First-principles data

MACE-MPA-0 (machine-learned potential) run on SnSiMn6Ge4 [#191] (remark: without LO-TO splitting) finished: highest Γ-point phonon frequency = 237 cm-1
r2SCAN+D3(BJ) run on C16H8N2 [P-1], at 3 GPa (remark: without LO-TO splitting) finished: highest Γ-point phonon frequency = 3239 cm-1
PET-OMAD-S+D3(BJ) (machine-learned potential) run on rhombohedral elemental sulfur [#148], at p = 1 GPa (remark: without LO-TO splitting) finished: highest Γ-point phonon frequency = 444 cm-1; vs experimental value: S (R-3) at ambient pressure: highest zone-centre phonon 471 cm⁻¹ (183 K, Raman)
MACE-MPA-0 (machine-learned potential) run on Co2NiGa [#123] (remark: without LO-TO splitting) finished: highest Γ-point phonon frequency = 233 cm-1